Formula & Symmetry & System & Method & Cell volume per atom [Å3/atom] & experiment \\
\hline
TiSi₂O₆ & C222 & - & DFT (r2SCAN) & 15.6 & - \\
Y2CoGa8 & P4/mmm & - & DFT (PBE) & 18.3 & - \\
iodine trifluoride & Cmc2₁ & - & SevenNet-l3i5+D3(BJ) (machine-learned potential) & 16.3 & - \\
ordered Al₀.₇₅Ga₀.₂₅P & P4̄3m & -1.6% equibiaxial strain in (111) & DFT (PBE) & 20.4 & - \\
LaSbTe₃ & P2₁/m & - & DFT (LDA) & 31.4 & - \\
L12 FeNi₃ & Pm3̄m & - & MACE-MPA-0 (machine-learned potential) & 11.2 & volume 11.14 Å³/atom (diffraction) \\
CsMoIn₂F₆ & Fm3̄m & - & DFT (PBE) & 22.6 & - \\
WMo₂N₃ & P3̄m1 & - & PET-OMat-S (machine-learned potential) & 10.1 & - \\
ordered Sn₀.₃₇₅Si₀.₆₂₅ & P4̄3m & +2.4% uniaxial strain parallel to [111] & GFN1-xTB (tight binding) & 23.6 & - \\
α-germanium telluride & - & -0.8% equibiaxial strain in (101̄0) & DFT (PBE) & 28.6 & unstrained GeTe (Fm-3m): volume 27.27 Å³/atom (diffraction) \\
L12 TaRh₃ & Pm3̄m & - & DFT (PBEsol) & 14.2 & volume 14.38 Å³/atom (diffraction) \\
LiPdCd₂ & Fm3̄m & external pressure of 5 GPa & rev-vdW-DF2 & 16.3 & - \\
wurtzite zinc sulfide & - & +1.2% equibiaxial strain in (0001) & MACE-MPA-0 (machine-learned potential) & 20.6 & unstrained ZnS (P63mc): volume 19.81 Å³/atom (diffraction) \\
LiCu₂P₂ & I4/mmm & - & MACE-MPA-0 (machine-learned potential) & 14.6 & volume 14.43 Å³/atom (diffraction) \\
SrSc₂ZrO₆ & P4/mmm & external pressure of 3 GPa & DFT (PBEsol) & 12.2 & - \\
Zn₂GeHfO₆ & R3 & -0.8% equibiaxial strain in (0001) & DFT (PBEsol) & 10.6 & - \\